trigonal HfTi3S3Se5 (space group P3m1, No. 156) by rVV10 → mean atomic volume 22.3 Å³ per atom
HgCd4STe4 (space group R3m) by DFT (PBEsol) → mean atomic volume 32.2 Å³ per atom
orthorhombic ScSi2 (space group Cmcm, No. 63) by r2SCAN meta-GGA → mean atomic volume 16.8 Å³ per atom [measured: ScSi2 (P6/mmm): volume 15.02 Å³/atom (diffraction)]
tetragonal BaHgF4 (space group P4/mmm, No. 123) by SevenNet-0 (machine-learned potential) → mean atomic volume 17.8 Å³ per atom